Simulation summary

When Fe9O10 (P-1) is calculated with r2SCAN+U, the stabilisation energy of non-collinear magnetic order with respect to the lowest-energy collinear order is 0.0 meV per magnetic atom, the non-collinear energy gain ΔE at fixed cell and atomic positions is 1.4 meV per magnetic atom, the energy gain of noncoplanar order over the lowest coplanar or collinear state is 0.0 meV per magnetic atom, the stabilization energy of the most stable spin configuration found, collinear or not, relative to the trial's own configuration is 5.1 meV per magnetic atom, the net magnetisation per magnetic atom with non-collinear spins allowed is 0.00 μ_B and the μ₀M (noncollinearity allowed) is 0.00 T.
We ran r2SCAN on the (0 2 1) facet of Pb2RhNa (Cmcm) and found that its vacuum work function is 2.59 eV.
When Co4Fe5Ge (C2/m) is calculated with r2SCAN (remark: the crystal is unstable), the exothermicity of reaction with solid S is 1.069 eV per S atom.
We ran r2SCAN on NaSnF5 (C2/c) and found that its E_f is -2.83 eV atom⁻¹.
When SrCo2GeN (Cmcm) is calculated with r2SCAN, the E_f is -0.41 eV atom⁻¹.
When GaCo3Ge2 (P6/mmm) is calculated with r2SCAN, the B_0 is 145 GPa.
When ZnTiZrN (Cmcm) is calculated with r2SCAN, the magnetization M is 0.00 μB per atom.
We ran r2SCAN on the (1 0 3) facet of VZn2O4 (P4122) (remark: may be polar) and found that its E_surf is 1.06 J/m².
We ran r2SCAN, without spin-orbit coupling, over all directions on Cu2CdGeTe2S2 (C2) and found that its m_e* is 0.11 mₑ.
When CrScO3 (Pnma) is calculated with r2SCAN+U+rVV10, the magnetization M is 0.00 μB per atom.
We ran HSE06 on Sn2BaBr6 (P-31m) and found that its computed direct band gap is 3.40 eV and its computed electronic band gap E_g with SOC included is 3.31 eV.
We ran r2SCAN on the (100) surface of BaAl2SiS6 (P1) (remark: may be polar) and found that its E_surf is 0.60 J/m².
We ran PBEsol+DMFT at 600 K, paramagnetic on V3ZrO9 (C2) (double counting: following, bands: pbesol, kelvin: 600) and found that its PM-phase electronic gap within DMFT is 1.06 eV, its largest long-lived local moment along one axis in paramagnetic DMFT is 0.97 μ_B and its largest unscreened (instantaneous) local moment along one axis within DMFT is 1.61 μ_B.
When Cd2Zn2TeSe3 (C2) is calculated with r2SCAN+rVV10, the mass density is 5.62 g/cm³, the energy above the convex hull of competing phases is 25 meV per atom and the E_coh is 2.78 eV atom⁻¹.
When C14 Co2Mg is calculated with PBEsol+DMFT at 600 K with a fixed double counting, paramagnetic, the band gap of the paramagnetic state from DMFT is 0.0 eV, the mass enhancement m*/m from DFT+DMFT is 1.88, the DMFT Sommerfeld coefficient C_el/T per formula unit is 25.4 mJ/(mol K²), the largest unscreened (instantaneous) local moment along one axis within DMFT is 1.50 μ_B and the largest long-lived local moment along one axis in paramagnetic DMFT is 0.55 μ_B.
We ran r2SCAN on ordered FeGa0.2Al0.8 (P4/mmm) and found that its computed energy band gap is 0.00 eV.
We ran r2SCAN on Fe2TcAl (Fm-3m) and found that its E_f is -0.11 eV atom⁻¹.
We ran r2SCAN+rVV10 on the (1 0 -1) facet of Ni2TaTe3 (P21/m) (spin polarisation off) and found that its vacuum work function is 4.68 eV.
When Ga2Al4O9 (P-3c1) is calculated with r2SCAN, the E_f is -2.89 eV atom⁻¹.
We ran r2SCAN on Tb3Se4 (I-43d) and found that its mass density is 7.99 g/cm³, its energy above the convex hull of competing phases is 112 meV per atom and its density of states at the Fermi level is 0.66 per eV per atom.
When SbSeBr (Pnma) is calculated with the RPA on formation and cohesion (on r2SCAN's orbitals), the cohesive energy E_coh from ACFDT-RPA is 2.56 eV atom⁻¹ and the formation energy in the random phase approximation is -0.47 eV atom⁻¹.
We ran HSE06 on GaCdSbTe (Pmn21) and found that its computed energy band gap is 0.94 eV.
When Ga7Ni2Y2Ge (Amm2) is calculated with r2SCAN, the B_0 is 98 GPa.
We ran r2SCAN on RuTi3 (Immm) and found that its B_0 is 156 GPa.
We ran r2SCAN on TbMg2 (P63/mmc) (remark: 4f moments left out) and found that its magnetization M is 0.00 μB per atom.
When AlMg5Ca5KSi12O36 (C2) is calculated with r2SCAN, the B_0 is 123 GPa.
When Nb3S2 (I4/mmm) is calculated with r2SCAN+rVV10, the mass density is 6.61 g/cm³, the energy above the convex hull of competing phases is 69 meV per atom, the E_coh is 6.18 eV atom⁻¹ and the density of states at the Fermi level is 0.41 per eV per atom.
We ran HSE06 on K2HfO3 (P63/mcm) and found that its computed direct band gap is 5.77 eV.
When the (1 0 3) facet of Co3Ti2Sc (P4/mmm) is calculated with r2SCAN, the E_surf is 2.20 J/m².
We ran r2SCAN on Fe2Lu (P63/mmc) and found that its maximum local moment m_max is 2.55 μ_B, its magnetization is 0.94 T, its magnitude of the spin polarisation of the Fermi-level density of states is 63 % and its E(lowest non-FM order) − E(FM) is 28 meV per magnetic atom. Measurements on Fe2Lu (Fd-3m) find an ordered moment of 1.7 μB (for Fe, by neutron diffraction) and a saturation moment per atom of 0.967 μB.
When Mn5FeCo6 (Cmmm) is calculated with r2SCAN, the mass density is 8.15 g/cm³ and the E_coh is 4.22 eV atom⁻¹.
We ran r2SCAN on Pt3Fe (P-6m2) and found that its maximum local moment m_max is 3.25 μ_B, its magnetization is 0.76 T, its magnitude of the spin polarisation of the Fermi-level density of states is 7 % and its E(lowest non-FM order) − E(FM) is 20.9 meV per magnetic atom. When Pt3Fe (phase not stated) is measured, the ordered moment is 3.3 μB (for Fe). When Pt3Fe (disordered, Fm-3m) is measured, the saturation moment per atom is 1 μB (disordered by plastic deformation, 24.9 at.% Fe).